## CuS<sub>2</sub> (Pnnm)
revPBE results
average volume per atom: 17.3 A^3/atom
experiment: CuS2 (P21): volume = 15.46 Å³/atom (293 K, diffraction)

## GeSi2O6 (C222), +1.2% biaxial strain in the (100) plane
PBEsol results
strain-induced change in total energy: 2.182 meV per atom
avg. in-plane stress (+ = tension): 1.993 GPa

## Sr2TiMnO6 (P4/mmm)
PBE+U results
remark: not the ground state
net magnetization: 0.30 μ_B/atom

## Na<sub>3</sub>BS<sub>3</sub> (C2/c), [001]–[010] shear strain: +4.5%
LDA results
strain-induced change in total energy: 1.487 meV per atom
stress in shear: 0.561 GPa

## Na2O (Fm-3m), +3% shear strain between [001] and [110]
optB88-vdW results
computed VBM–CBM gap: 2.00 eV

## CsI3 (I4/mmm)
vdW-DF results
⟨v<sub>F</sub>⟩: 2.495 10⁵ m/s

## MgCd2ZnSe4 (I-4)
PBE results
lowest ω<sub>opt</sub>(Γ) (< 0 if imaginary): 49.91 cm⁻¹

## Y<sub>2</sub>Ti<sub>2</sub>O<sub>5</sub>S<sub>2</sub> (I4/mmm), external pressure of 8 GPa
PBEsol results
average volume per atom: 13.9 A^3/atom

## ZrTi<sub>2</sub>N<sub>3</sub> (C2/m), biaxially strained by +2.4% in the (010) plane, cell otherwise fixed
r²SCAN results
average nearest-neighbor distance ⟨d<sub>NN</sub>⟩: 2.160 Å
distance from nitrogen to the closest atom in its first coordination shell: 2.128 Å
longest center-to-vertex distance in the N coordination polyhedron: 2.371 Å

## spinel FeCr<sub>2</sub>S<sub>4</sub>, external pressure of 5 GPa
PBEsol results
remark: doubtful: the average over energy may be far from the value at the Fermi level itself, and can even change the other way
electronic density of states near the Fermi level (within about 0.4 eV): 0.516 states/eV per atom
DOS spin polarization near E<sub>F</sub>: 79.22 %

## wurtzite MgO (P6<sub>3</sub>mc), uniaxial strain ε = +0.8% along [0001]
HSE06@PBE results
computed VBM–CBM gap: 5.09 eV
experiment: unstrained MgO (Fm-3m): band gap = 7.7 eV (approximate)

## NaLiNb<sub>2</sub>O<sub>6</sub> (R3), uniaxial strain ε = +1.5% along [0001]
PBE results
average strain perpendicular to the loading direction: -0.329 %

## CaMnFeAs<sub>2</sub> (I-4m2)
PBEsol results
ΔE<sub>f</sub>: -0.56 eV atom⁻¹

## ScYO<sub>3</sub> (R3c), uniaxial strain ε = -1.5% along [0001]
r²SCAN results
reciprocal of the direction-averaged inverse hole effective mass: 1.522 mₑ
strain-induced change in total energy: 1.543 meV per atom
uniaxial tensile stress (negative in compression): -2.284 GPa

## Fe<sub>2</sub>ZrO<sub>5</sub> (Cmcm)
r²SCAN results
net magnetization: 0.00 μ_B/atom

## SnWS<sub>2</sub>Se<sub>2</sub> (P2/m)
LDA results
electronic density of states near the Fermi level (within about 0.2 eV): 0.408 states/eV per atom

## Co<sub>2</sub>P (Fm-3m), +2.25% isotropic strain within the (001) plane
PBEsol results
electronic density of states near the Fermi level (within about 0.2 eV): 0.560 states/eV per atom
⟨v<sub>F</sub>⟩: 4.594 10⁵ m/s
strain-induced change in total energy: 17.41 meV per atom
avg. in-plane stress (+ = tension): 10.82 GPa

## KLiTe (P4/nmm), -1% isotropic strain within the (001) plane
PBEsol results
remark: without LO-TO splitting
top zone-centre optical mode: 354 cm⁻¹

## InSe, nanosheet, in-plane ε<sub>xx</sub> = ε<sub>yy</sub> = +1%
PBE results
strain-induced change in total energy: 0.933 meV per atom
average in-plane stress (tensile positive): 0.619 N/m

## PtCoNi2 (R3m)
PBE results
mass density: 12.42 g/cm³
average nearest-neighbor distance ⟨d<sub>NN</sub>⟩: 2.511 Å
cell length a: 2.623 Å
cell length c: 24.99 Å
mean distance between the cobalt site and the 12 closest atoms: 2.594 Å

## ScInAlN3 (P3m1)
MACE-MPA-0 (machine-learned potential) results
remark: without LO-TO splitting
top zone-centre optical mode: 615 cm⁻¹

## GeSiO<sub>4</sub> (P321), P321 site ordering, fraction of unlike pairs = 62%
PBEsol results
energy difference ΔE with respect to the P63 ordered configuration: -4.000 meV per atom

## Ba<sub>3</sub>ZrTi<sub>2</sub>O<sub>9</sub> (Amm2)
r²SCAN results
ΔE<sub>f</sub>: -3.52 eV atom⁻¹

## Ba2YCu3O8 (P4/mmm)
AM05 results
electronic density of states near the Fermi level (within about 0.4 eV): 0.525 states/eV per atom